First-principles data

- L12 MnPt3 in Pm-3m: AM05 average volume per atom 14 Å³/atom [experimental value: volume 14.83 Å³/atom (diffraction)]
- LiGaAsCl in I2_12_12_1: GGA-PBE (remark: without LO-TO splitting) highest-frequency Γ mode without LO–TO splitting 315 cm-1
- GaB4N5 in R3m: SevenNet-0 (machine-learned potential) formation energy -0.8 eV per atom
- AuIn5S8 in F-43m: PET-MAD-S 1.6 (machine-learned potential) lowest Γ-point phonon frequency excluding acoustic modes (imaginary reported as negative) 37.80 cm-1
- HfCoNiSi2 in I-4m2, -2.4% biaxial strain in the (001) plane: r²SCAN lattice parameter a 3.600 Å, cell length c 9.892 Å, volumetric mass density 9.128 g cm⁻³, mean NN distance 2.344 Å, minimum first-shell distance around Si 2.232 Å, longest Si–neighbour distance in the first coordination sphere 2.307 Å
- ZrSnS3Te in P3m1, -1.5% biaxial strain in the (0001) plane, other dimensions held: PBE+D3(BJ) mean NN distance 2.623 Å, minimum first-shell distance around Te 2.906 Å, longest Te–neighbour distance in the first coordination sphere 2.932 Å
- Sn5Se2Te3 in R-3m, +2.4% uniaxial strain along [0001], other dimensions held: DFT-LDA energy relative to the unstrained structure 3.779 meV atom⁻¹, uniaxial stress (tension positive) 1.699 GPa
- Zn5S4Se in R3m, +1% uniaxial strain along [1-100]: Stillinger-Weber (force field) average volume per atom 20 Å³/atom
- GeSc2SeTe3 in Imm2, -1.2% biaxial strain in the (001) plane: GGA-PBE (remark: doubtful: the gap is so narrow that the bands may be inverted) effective mass of electrons 0.44 m0
- Ta3NbRu4 in Pmmm, at 1.5 GPa: GGA-PBEsol N(E) within ~0.2 eV of E_F 0.838 states/eV per atom
- Ba3HfSn2O9 in Pmmm, on the lattice of Ba3HfTi2O9: GGA-PBE calculated VBM–CBM gap 2.0 eV
- BiIn3O6 in R3: MACE-MPA-0 (machine-learned potential) Hill-averaged shear modulus G_H 50.46 GPa, isotropic Young's modulus in the Voigt–Reuss–Hill (VRH) scheme 134.3 GPa, C11 224.8 GPa, C12 124.0 GPa, C13 90.98 GPa, C33 158.7 GPa
- ScCu2GaO4 in P-3m1, +1.5% biaxial strain in the (0001) plane: MACE-MPA-0 (machine-learned potential) (remark: without LO-TO splitting) highest-frequency Γ mode without LO–TO splitting 677 cm-1
- ZnSiAsSb in R3m, +0.5% biaxial strain in the (0001) plane: PBE+D3(BJ) calculated VBM–CBM gap 0.0 eV
- δ-MoN in P6_3mc: SevenNet-l3i5 (machine-learned potential) formation energy -0.4 eV per atom [experimental value: MoN (phase not stated): formation enthalpy -70 kJ/mol, or -0.363 eV/atom]
- ZrTiO4 in I-4m2, -1% biaxial strain in the (001) plane: DFT-LDA energy relative to the unstrained structure 2.274 meV atom⁻¹, mean in-plane stress (negative in compression) -2.763 GPa
- Heusler MnFe2Si, +2% uniaxial strain along [111]: PET-OMat-S (machine-learned potential) average volume per atom 11 Å³/atom [experimental value: unstrained MnFe2Si (Fm-3m): volume 10.92 Å³/atom (diffraction)]
- tetragonal CaO2: GW (G0W0@PBE) calculated VBM–CBM gap 5.5 eV
- Mg2Zn3CdO6 in Cm, -1.5% uniaxial strain along [010]: GGA-PBEsol longest Cd–neighbour distance in the first coordination sphere 2.171 Å, mean transverse normal strain 0.539 %
- Cu2PbO2 in C2/c, -2.25% biaxial strain in the (001) plane, other dimensions held: GGA-PBE mean NN distance 1.949 Å, minimum first-shell distance around Cu 1.863 Å, longest Cu–neighbour distance in the first coordination sphere 1.872 Å
- TiIn in P4/mmm: MS2 average volume per atom 19 Å³/atom
- Cd2ZnTe3 in Cm, +1% uniaxial strain along [001]: PET-MAD-S 1.6 (machine-learned potential) average volume per atom 33 Å³/atom
- WCrAl8 in C2/m: PET-OMat-S (machine-learned potential) (remark: without LO-TO splitting) highest-frequency Γ mode without LO–TO splitting 372 cm-1
- cubic perovskite CsPbF3, at 2 GPa: GGA-PBE C44 10.45 GPa, isotropic Poisson ratio (VRH) 0.335, longitudinal wave velocity of the polycrystalline aggregate 3.510 km s⁻¹, polycrystalline shear wave velocity 1.749 km s⁻¹, Θ_D (elastic) 207.1 K
- Cs4NaLiSb2Cl12 in I4/mmm, -2% uniaxial strain along [001]: GGA-PBEsol lattice parameter a 10.69 Å, cell length c 10.36 Å, volumetric mass density 3.453 g cm⁻³, mean NN distance 2.804 Å, minimum first-shell distance around Cs 3.722 Å, longest Cs–neighbour distance in the first coordination sphere 3.782 Å
- ScPb2NbO6 in Amm2, -0.5% biaxial strain in the (001) plane: r²SCAN longest O–neighbour distance in the first coordination sphere 2.391 Å, lattice strain perpendicular to the (001) planes 0.385 %
- CoAl in P3m1: WC N(E) within ~0.2 eV of E_F 0.890 states/eV per atom, mean Fermi speed 2.435 10⁵ m/s, spin polarization near the Fermi level -41.54 %, largest atomic spin magnetic moment 1.241 μB
- FeAs in F-43m: GGA-PBEsol N(E) within ~0.2 eV of E_F 0.840 states/eV per atom, mean Fermi speed 3.423 10⁵ m/s, structural energy difference relative to the P63/mmc form 532.9 meV atom⁻¹
- InAgTe2 in P-42_1m, +1.5% biaxial strain in the (100) plane: GGA-PBE energy relative to the unstrained structure 1.702 meV atom⁻¹, mean in-plane stress (negative in compression) 0.606 GPa
- MnMoN2 in P-6m2, at 3 GPa: r²SCAN magnetization M 0.0 μB/atom
- BaSrGe2O6 in P4/mmm: rigid-ion Morse (force field) C44 156.5 GPa, isotropic Poisson ratio (VRH) 0.278, longitudinal wave velocity of the polycrystalline aggregate 7.020 km s⁻¹, polycrystalline shear wave velocity 3.892 km s⁻¹, Θ_D (elastic) 569.9 K
- RbAgSe in F-43m: PBE+D3(BJ) (remark: doubtful: it includes the strain energy of another functional's geometry) formation energy -0.3 eV per atom